{"formula": "CsRbCaCl4 (cesium rubidium calcium chloride)", "sg": "I4mm, no. 107", "xc": "DFT (PBEsol)", "volume [Å³ per atom]": 34}
{"formula": "Tl3TeBr", "sg": "C2/m, no. 12", "case": "(100) in-plane biaxial strain of +1.5%", "xc": "HSE06 hybrid DFT", "volume [Å³ per atom]": 39}
{"formula": "Ta10MoW", "sg": "C2/m", "case": "-0.75% biaxial strain in the (001) plane", "xc": "EAM (force field)", "volume [Å³ per atom]": 17}
{"formula": "Cd2Hg2ZnSe5 (cadmium mercury zinc selenide)", "sg": "R3m, no. 160", "case": "(10-10) in-plane biaxial strain of +1.2%", "xc": "DFT-LDA", "volume [Å³ per atom]": 27}
{"formula": "ordered Sr0.5Ca0.5O", "sg": "P4/mmm, no. 123", "xc": "SCAN+rVV10", "volume [Å³ per atom]": 16}
{"formula": "RuPtO4 (ruthenium platinum oxide)", "sg": "Cmmm, no. 65", "xc": "DFT (PBEsol)", "remark": "doubtful", "volume [Å³ per atom]": 11}
{"formula": "K4H2ClBr", "sg": "P2/m, no. 10", "xc": "r2SCAN meta-GGA", "volume [Å³ per atom]": 28}
{"formula": "BiTaS4", "sg": "I41/a", "xc": "HSE06 hybrid DFT", "volume [Å³ per atom]": 24}
{"formula": "Y2AgAuTe (yttrium silver gold telluride)", "sg": "Amm2, no. 38", "xc": "DFT (PBEsol)", "volume [Å³ per atom]": 26}
{"formula": "ordered PbSe1.5S0.5", "sg": "R-3m, no. 166", "xc": "DFT (PBEsol)", "volume [Å³ per atom]": 27}
{"formula": "KNaLiVTe4", "sg": "I-4, no. 82", "xc": "DFT (PBEsol)", "volume [Å³ per atom]": 33}
{"formula": "BaS (barium sulfide)", "sg": "R3m, no. 160", "xc": "SCAN+rVV10", "volume [Å³ per atom]": 32, "measured": "BaS (Fm-3m): volume 32.58 Å³/atom (diffraction)"}